Within DFT (r2SCAN), indium aluminum nitride (InAl2N3) (Cmc21, orthorhombic) is found to have a calculated E_gap of 2.78 eV.

Within DFT (r2SCAN), the (1 0 0) surface plane of Ni-Cu compound NiCu4 (C2/m, monoclinic) (3.6 Å thick film) (remark: doubtful) is found to have a mean density of states in a window of roughly ±0.2 eV centred on EF of 0.603 states/eV per atom.

M'-YTaO4 (P2/c) was studied in hybrid DFT (HSE06), where its calculated E_gap equals 5.64 eV. Experimentally, it has an optical gap of 5.1 eV (at an unstated temperature, from absorption and luminescence, on a powder).

Within revPBE+D3(BJ), the (1 0 1) surface plane of CuO (cupric oxide) (P42/mmc, tetragonal) (10.2 Å thick film) (remark: doubtful: it includes the strain energy of another functional's geometry) is found to have a surface energy γ of 1.19 J m-2.

Within DFT (PBEsol), tungsten ruthenium oxide (WRu3O8) (P2/m, monoclinic) (remark: doubtful: it includes the strain energy of another functional's geometry) is found to have an E_form of -1.34 eV per atom.

Within hybrid DFT (HSE06), hafnium zirconium titanium oxide (Hf2ZrTiO8) (P2/m, monoclinic) is found to have a calculated E_gap of 3.89 eV.

Within DFT (PBEsol), La substituting for Ba in Ba2ZrTiO6 (Fm-3m) (1 in 8) (remark: doubtful) is found to have a total spin moment per cell of 0.100 μ_B and a maximum site-projected spin moment of 0.017 μ_B.

Within PBE+D3(BJ), PdTa2S3Se3 (Cm, monoclinic) is found to have a cell volume per atom of 20.0 Å3/atom.